Calculated properties

* NdGaSi (I41md): r²SCAN+rVV10 formation energy per atom -0.8 eV atom⁻¹
* EuZn2Sb2 (P-3m1, No. 164): r²SCAN+rVV10 (remark: the magnetic order is undecided) net spin moment 1.4 μB per atom [experiment: saturation moment per atom = 1.44 μB (trigonal CaAl2Si2-type, single crystal, in a saturating field, 2 K, SQUID magnetometry)]
* TaNb4C4 (I4/m, No. 87), O interstitial: PBEsol binding energy of a single interstitial O atom 2.67 eV, change in cell volume induced by one extra oxygen atom 2.3 Å³, change in total magnetization of the cell upon insertion of one O atom 0.00 μB
* Mg2In2S5 (P-3m1, No. 164): DD-RSH-CAM with spin-orbit coupling computed VBM–CBM gap 2.7 eV
* Lu2Ir3Si (R-3m, No. 166): r2SCAN atomic volume 17 Å^3/atom
* Y5Ni2Te2 (Cmcm, No. 63), (041) facet, spin-restricted: r2SCAN specific surface energy 0.8 J/m²
* telluronevskite (Bi3TeSe2): HSE06 computed VBM–CBM gap 0.0 eV
* NaScHfO4 (Pmc21, No. 26): r2SCAN shear modulus 74 GPa, modulus of elasticity 185 GPa
* 1T-TiTe2 (P-3m1, No. 164), (0001) facet: r²SCAN+rVV10 specific surface energy 0.2 J/m²
* Sc5Rh2In4 (Pbam): r2SCAN net spin moment 0.0 μB per atom
* Ca2AgGa (Amm2, No. 38): r2SCAN calculated density 4.06 g/cm^3, signed distance to the hull of all other phases (positive above) 46 meV atom⁻¹, cohesive energy per atom 2.84 eV atom⁻¹, Fermi-level density of states 0.83 per eV per atom
* MoPt3Si4 (Pnma, No. 62), (118) facet: PBEsol specific surface energy 2.0 J/m²
* MnGa2F6 (Imma): r²SCAN+U atomic volume 16 Å^3/atom
* LiSnF5 (C2/c, No. 15): r2SCAN atomic volume 14 Å^3/atom
* RhPt (R-3m, No. 166): r2SCAN DFT-r2SCAN adsorption energy of atomic hydrogen -0.702 eV, ΔE_ads(CO) at the r²SCAN level -2.26 eV, r2SCAN adsorption energy of H relative to that of CO 1.56 eV
* Sr5Sn2As6 (Pbam, No. 55), (100) facet: r2SCAN specific surface energy 0.5 J/m²
* MnTiSe4 (P2/m): r²SCAN+rVV10 calculated density 5.34 g/cm^3, signed distance to the hull of all other phases (positive above) 27 meV atom⁻¹, cohesive energy per atom 4.15 eV atom⁻¹, Fermi-level density of states 0.31 per eV per atom
* Ag2Ta4O11 (R-3c, No. 167): r2SCAN static dielectric constant 75
* AgCd2AlS4 (I-42m, No. 121): r²SCAN+rVV10 calculated density 4.42 g/cm^3, signed distance to the hull of all other phases (positive above) 0 meV atom⁻¹, cohesive energy per atom 3.57 eV atom⁻¹
* LiInSnO4 (Imma, No. 74): r²SCAN+rVV10 B0 108 GPa
* SrMg2As2 (P-3m1, No. 164), (10-11) facet: r2SCAN ionization potential (IP) 3.9 eV
* GeO (P212121, No. 19): HSE06 computed Eg^dir 1.67 eV
* Na3GeO3(NH2) (P-1, No. 2): HSE06 computed VBM–CBM gap 4.9 eV
* BeZnSi2As4 (I-4), Cu on Zn's site: r²SCAN, against HSE06's band edges energy of the defect's acceptor level (E_VBM = 0) 0.09 eV, distance of the deepest charge transition level from the closer band edge 0.09 eV
* podlesnoite (BaCa2(CO3)2F2): r2SCAN B0 66 GPa
* Ag3NbSe4 (P-43m, No. 215): HSE06 with spin-orbit coupling computed VBM–CBM gap 2.2 eV
* Cr2TiO8 (C2/m, No. 12): r²SCAN+rVV10 atomic volume 13 Å^3/atom
* HfNF (P21/c, No. 14), spin-restricted: r2SCAN formation energy per atom -2.8 eV atom⁻¹
* Na2ICl (R-3m, No. 166): r2SCAN net spin moment 0.0 μB per atom
* Sc2AuAl3 (Pmm2, No. 25): r²SCAN+rVV10 net spin moment 0.0 μB per atom
* Sr4Hf3O10 (I4/mmm, No. 139): HSE06 computed VBM–CBM gap 5.3 eV
* Ti3SiO (Cmcm, No. 63): r²SCAN+rVV10 formation energy per atom -1.6 eV atom⁻¹